{"compound": "Li2MgSSe3Sn", "space_group": "No. 1", "method": "N12", "volume [Å³ per atom]": 24.4}
{"compound": "MgCd2Zn3Se6", "space_group": "Pmm2", "method": "DFT (PBEsol)", "volume [Å³ per atom]": 24.8}
{"compound": "As2BiCd2SbSn2", "space_group": "No. 5", "system": "at 1 GPa", "method": "DFT (LDA)", "volume [Å³ per atom]": 30.4}
{"compound": "B2MoTa", "space_group": "No. 5", "method": "DFT (r2SCAN)", "volume [Å³ per atom]": 10.8}
{"compound": "InGaO3", "space_group": "R32", "measured": "InGaO3 (P63/mmc): volume 11.42 Å³/atom (diffraction)", "method": "PET-MAD-S 1.6+D3(BJ) (machine-learned potential)", "volume [Å³ per atom]": 11.1}
{"compound": "Mg3Zn2Se5", "space_group": "R-3m", "method": "DFT (r2SCAN)", "volume [Å³ per atom]": 19.8}
{"compound": "CoNi3", "space_group": "No. 139", "method": "PET-OMat-S (machine-learned potential)", "volume [Å³ per atom]": 10.8}
{"compound": "HfO6PtSr2", "space_group": "No. 12", "method": "SevenNet-l3i5 (machine-learned potential)", "volume [Å³ per atom]": 13.3}
{"compound": "S4Se2Ti3", "space_group": "No. 156", "method": "HSE06+D3(BJ)", "volume [Å³ per atom]": 18.6}
{"compound": "Cs2KRbSSe", "space_group": "No. 24", "method": "GAM", "volume [Å³ per atom]": 46.1}
{"compound": "Cd5MgS2Te4", "space_group": "No. 156", "method": "r2SCAN+D3(BJ)-ATM", "volume [Å³ per atom]": 31.0}
{"compound": "CdCl6RhTl", "space_group": "No. 149", "system": "biaxial ε_∥ = -0.5%, (10-10) plane", "method": "SCAN+rVV10", "volume [Å³ per atom]": 27.4}
{"compound": "GaIn4N5", "space_group": "No. 44", "method": "PET-OMat-S (machine-learned potential)", "volume [Å³ per atom]": 15.2}
{"compound": "AlHf2O", "space_group": "No. 194", "method": "MACE-MPA-0 (machine-learned potential)", "volume [Å³ per atom]": 15.6}
{"compound": "Cd4HgS4Te", "space_group": "Imm2", "system": "-2% biaxial strain in the (001) plane", "method": "DFT (PBEsol)", "volume [Å³ per atom]": 26.2}
{"compound": "AuCa2Pd", "space_group": "No. 225", "method": "DFT (PBEsol)", "volume [Å³ per atom]": 21.8}
{"compound": "CaGaH5", "space_group": "No. 216", "method": "DFT (PBEsol)", "volume [Å³ per atom]": 9.2}
{"compound": "Ge3Li3Lu2Pt3Sc", "space_group": "No. 44", "method": "DFT (PBEsol)", "volume [Å³ per atom]": 15.8}
{"compound": "Cd4SSe2Te", "space_group": "No. 160", "method": "r2SCAN+SOC", "volume [Å³ per atom]": 29.4}
{"compound": "S7SeSn3Zr", "space_group": "No. 160", "method": "DFT (r2SCAN)", "volume [Å³ per atom]": 24.3}
{"compound": "Na3VS2Se2", "space_group": "Fmm2", "method": "OFR2", "volume [Å³ per atom]": 22.4}
{"compound": "AlHg2", "space_group": "No. 11", "method": "hybrid DFT (HSE06)", "remark": "doubtful: it relaxed to a cell whose proportions differ from the given one's by over 8%", "volume [Å³ per atom]": 22.3}
{"compound": "Cu4O3S", "space_group": "No. 121", "method": "DFT (PBEsol)", "volume [Å³ per atom]": 12.2}
{"compound": "In3Mo2Sb", "space_group": "No. 42", "method": "DFT (r2SCAN)", "volume [Å³ per atom]": 21.4}
{"compound": "Cr4Al", "space_group": "C2/m", "method": "hybrid DFT (HSE06)", "volume [Å³ per atom]": 11.6}
{"compound": "Te2As2Se", "space_group": "C2/m", "method": "rVV10", "volume [Å³ per atom]": 27.9}
{"compound": "Pb4MgS5", "space_group": "R-3m", "system": "at 1 GPa", "method": "PET-MAD-S 1.6 (machine-learned potential)", "volume [Å³ per atom]": 24.5}
{"compound": "CrB", "space_group": "Cmcm", "measured": "volume 8.50 Å³/atom (diffraction)", "method": "DFT (r2SCAN)", "volume [Å³ per atom]": 8.2}
{"compound": "rock-salt BaO", "method": "SevenNet-0 (machine-learned potential)", "volume [Å³ per atom]": 22.0}
{"compound": "SbTeI", "space_group": "P3m1", "measured": "SbTeI (C2/m): volume 34.63 Å³/atom (diffraction)", "method": "DFT (LDA)", "volume [Å³ per atom]": 34.4}
{"compound": "Lu3S2Sb2Y", "space_group": "No. 8", "method": "SevenNet-0 (machine-learned potential)", "volume [Å³ per atom]": 24.0}
{"compound": "Si", "space_group": "Ia-3", "system": "+2.4% uniaxial strain along [111]", "measured": "unstrained Si (Ia-3): volume 18.26 Å³/atom (diffraction)", "method": "DFT (LDA)", "volume [Å³ per atom]": 18.1}